Computed values

Bi2Te2O7 (C2/m) (+1% [100] uniaxial strain) was studied in DSH, where its calculated smallest direct gap equals 5.023 eV.
Experimentally, Al0.75Ga0.25N (alloy, wurtzite, P63mc) has a band gap of 5.25 eV (film, 300 K, deep-UV photoluminescence). Within GGA-PBEsol, GaAl3N4 (P-43m) (at 5 GPa) is found to have a calculated smallest direct gap of 3.325 eV.